Task: estimate the r2SCAN+U result for BaNiF5 (space group P4/mmm).
Answer: enthalpy of formation -2.87 eV per atom

Task: estimate the DD-r2SCANH with spin-orbit coupling result for Sr2PCl (space group R-3m).
Answer: excess of the smallest direct bandgap over the fundamental bandgap at the DD-r2SCANH level 0.17 eV

Q: What does HSE06 give for CsNaSn2 intermetallic (space group No. 142)?
A: The calculated lowest direct bandgap is 1.38 eV.

Q: What does r2SCAN give for LiHfPtZn (space group F-43m)?
A: The net magnetic moment μ is 0.20 μ_B/atom.

Q: What does r2SCAN give for Ba3FeRhO7 (barium iron rhodium oxide) (space group No. 107)?
A: The mean atomic volume is 14.0 Å³/atom.

Task: estimate the r2SCAN+U result for RbMnPO4 (space group No. 33).
Answer: net magnetic moment μ 0.00 μ_B/atom

Q: What does r2SCAN+rVV10 give for La4OsI5 (lanthanum osmium iodide) (space group No. 12)?
A: The mean atomic volume is 38.4 Å³/atom.

Q: What does diffusion Monte Carlo on cohesion (with LDA's fixed nodes, against r2SCAN) give for Ca2NF (space group No. 166)?
A: The diffusion Monte Carlo correction to the cohesive energy is -0.19 eV per atom.

Q: What does r2SCAN give for SmCd3 (space group I4/mmm)?
A: The enthalpy of formation is -0.30 eV per atom.

Q: What does r2SCAN+U give for CrWCl6F (space group No. 131)?
A: The mean atomic volume is 24.5 Å³/atom.

Q: What does r2SCAN give for NaIrSi3 (space group I4mm)?
A: The mean atomic volume is 16.6 Å³/atom.

Q: What does PBE give for double perovskite Ba2MnMoO6?
A: The maximum atomic magnetic moment μ_max is 4.01 Bohr magnetons, the magnetisation μ0M is 0.00 T and the lowest energy among non-FM spin configurations, referenced to FM is -26 meV per magnetic atom.
Experimentally, it has an ordered moment of 4.04 μB (cubic rock-salt-ordered double perovskite, powder, for Mn, neutron diffraction).

Task: estimate the r2SCAN result for CsBa2InPa2O9 (space group No. 164).
Answer: signed distance to the hull of all other phases (positive above) 11 meV per atom

Task: estimate the r2SCAN+rVV10 result for NaYSiSe4 (space group No. 4).
Answer: calculated lowest direct bandgap 2.56 eV

Q: What does r2SCAN give for U6Be2Al intermetallic (space group No. 191)?
A: The enthalpy of formation is -0.04 eV per atom.

Task: estimate the r2SCAN result for AuTl intermetallic (space group No. 194).
Answer: net magnetic moment μ 0.00 μ_B/atom

Q: What does r2SCAN give for Dy2SiTe (space group No. 6)?
A: The mean atomic volume is 27.3 Å³/atom.

Task: estimate the r2SCAN result for BaSiB2O6 (space group No. 9).
Answer: calculated lowest direct bandgap 6.96 eV

Task: estimate the PBE result for EuSiO3 (space group No. 221).
Answer: ρ 7.34 g/cm3, signed distance to the hull of all other phases (positive above) 298 meV per atom, cohesive energy per atom 5.81 eV per atom and Fermi-level density of states 0.59 per eV per atom

Task: estimate the r2SCAN result for γ-Mg17Al12.
Answer: ρ 2.15 g/cm3, signed distance to the hull of all other phases (positive above) 0 meV per atom, cohesive energy per atom 2.51 eV per atom and Fermi-level density of states 0.35 per eV per atom

Task: estimate the PBE result for CsCu2VS4 (space group Ama2).
Answer: net magnetic moment μ 0.00 μ_B/atom

Task: estimate the r2SCAN result for V2O5 (vanadium oxide) (space group No. 129).
Answer: ρ 3.33 g/cm3 and cohesive energy per atom 5.84 eV per atom
Measurements on V2O5 (Pmmn) find a density of 3.335 g/cm³ and a cohesive energy of 5.68 eV per atom (atomization enthalpy at 298 K, from measured heats, thermochemical cycle).

Q: What does HSE06 give for Tl2Ag2SiS4 (space group No. 70)?
A: The calculated band-gap energy is 2.09 eV.

Task: estimate the r2SCAN result for LaNi2GaGe (space group I4mm).
Answer: calculated band-gap energy 0.00 eV